Computed values

Q: What does hybrid DFT (HSE06) give for CaZn₂N₂ (space group P3̄m1)?
A: The calculated least direct gap is 1.87 eV, the density is 5.36 g/cm³ and the energy above competing phases is -51 meV/atom.
In experiments on it, the band gap is 1.9 eV (crystalline CaZn2N2, powder, 300 K, optical absorption).

Task: estimate the hybrid DFT (HSE06) result for Sb₂AsS₂ (space group C2/m).
Answer: calculated least direct gap 0.88 eV

Q: What does r²SCANh give for SrZr₂O₅ (space group Pnma)?
A: The calculated least direct gap is 5.52 eV, the calculated band gap with spin-orbit coupling is 5.49 eV, the density is 4.91 g/cm³ and the energy above competing phases is 97 meV/atom.

Task: estimate the hybrid DFT (HSE06) result for TlI-type stannous sulfide.
Answer: calculated least direct gap 1.05 eV
Experiment gives SnS (alpha-SnS, orthorhombic Pnma) a smallest direct gap of 1.3 eV (single crystal, 300 K, spectroscopic ellipsometry).

Q: What does hybrid DFT (HSE06) give for CrUO₄ (chromium monouranate) (space group Pbcn)?
A: The calculated least direct gap is 3.28 eV and the calculated band gap with spin-orbit coupling is 3.01 eV.

Task: estimate the HSEsol result for ZnAlPS (space group R3m).
Answer: calculated least direct gap 2.79 eV, density 3.26 g/cm³ and energy above competing phases 14 meV/atom

Task: estimate the hybrid DFT (HSE06) result for LiBiSiO₄ (space group Pnma).
Answer: calculated least direct gap 5.00 eV, calculated band gap with spin-orbit coupling 4.10 eV and density 5.81 g/cm³

Q: What does hybrid DFT (HSE06) give for ZnCN2 (space group R-3m)?
A: The calculated least direct gap is 4.77 eV.